{"compound": "larnite (dicalcium silicate)", "method": "HSE06 hybrid DFT", "calculated band gap E_g [eV]": 6.65}
{"compound": "Cu2Al2Te3Se", "space_group": "C2", "method": "HSE06 hybrid DFT", "calculated band gap E_g [eV]": 2.05}
{"compound": "Ba2Co2Ge2N", "space_group": "P-1", "method": "r2SCAN meta-GGA", "calculated band gap E_g [eV]": 0.00}
{"compound": "ScTi9N9", "space_group": "P-1", "method": "HSE06 hybrid DFT", "calculated band gap E_g [eV]": 0.00}
{"compound": "AuSCl5", "space_group": "P21/c", "method": "HSE06 hybrid DFT", "calculated band gap E_g [eV]": 2.90}
{"compound": "Cu3PSe4 (copper selenophosphate)", "space_group": "I-42m", "method": "HSE06 hybrid DFT", "calculated band gap E_g [eV]": 0.95, "measured": "Cu3PSe4 (Pmn21): band gap = 1.35 eV (optical band gap)"}
{"compound": "Ca2Te3O8", "space_group": "P-1", "method": "r2SCAN meta-GGA", "calculated band gap E_g [eV]": 3.56}
{"compound": "MnSiB", "space_group": "P21/m", "method": "r2SCAN meta-GGA", "calculated band gap E_g [eV]": 0.00}
{"compound": "K3Ce(PO4)2", "space_group": "P2_1/m", "method": "HSE06 hybrid DFT", "calculated band gap E_g [eV]": 4.83}
{"compound": "CsZn2CrBr8", "space_group": "R-3", "method": "HSE06 hybrid DFT", "calculated band gap E_g [eV]": 2.36}
{"compound": "Ir3AuZn4", "space_group": "I4/mmm", "method": "r2SCAN meta-GGA", "calculated band gap E_g [eV]": 0.00}
{"compound": "BaMg2(PO4)2", "space_group": "P-3", "method": "r2SCAN meta-GGA", "calculated band gap E_g [eV]": 5.49}
{"compound": "Cs3Bi2Cl9 (cesium nonachlorodibismuthate)", "space_group": "P-3m1", "method": "HSE06 hybrid DFT", "calculated band gap E_g [eV]": 3.84, "measured": "Cs3Bi2Cl9 (Pnma): optical gap = 3.28 eV (the energy of the exciton peak, at room temperature, by spectroscopic ellipsometry, on a single crystal)"}
{"compound": "BaAu2BiSb", "space_group": "P4/nmm", "method": "r2SCAN+rVV10", "calculated band gap E_g [eV]": 0.00}
{"compound": "BaLaS2", "space_group": "R-3m", "method": "r2SCAN+rVV10", "calculated band gap E_g [eV]": 0.00}
{"compound": "Ag3Mo3O9(AsO4)", "space_group": "P-1", "method": "HSE06 hybrid DFT", "calculated band gap E_g [eV]": 2.81}
{"compound": "Sc5AsSe5", "space_group": "C2/m", "method": "HSE06 hybrid DFT", "calculated band gap E_g [eV]": 0.00}
{"compound": "La2Rh5Cu5", "space_group": "Pmmm", "method": "r2SCAN meta-GGA", "calculated band gap E_g [eV]": 0.00}
{"compound": "La2MgZnSe5", "space_group": "Cmc21", "method": "HSE06 hybrid DFT", "calculated band gap E_g [eV]": 1.72}
{"compound": "FrCuCl4", "space_group": "C2/c", "method": "HSE06 hybrid DFT", "calculated band gap E_g [eV]": 1.75}
{"compound": "HfNb3O6", "space_group": "R-3", "method": "HSE06 hybrid DFT", "calculated band gap E_g [eV]": 2.00}
{"compound": "Rh2Te2IBr", "space_group": "Cm", "method": "HSE06 hybrid DFT", "calculated band gap E_g [eV]": 1.20}
{"compound": "ScVO4 (scandium vanadate)", "space_group": "C2/m", "method": "r2SCAN meta-GGA", "calculated band gap E_g [eV]": 2.71, "measured": "ScVO4 (I41/amd): optical gap = 3.49 eV (77 K, lowest band of the luminescence excitation spectrum)"}
{"compound": "CuS3Br", "space_group": "Pmna", "method": "HSE06 hybrid DFT", "calculated band gap E_g [eV]": 2.48}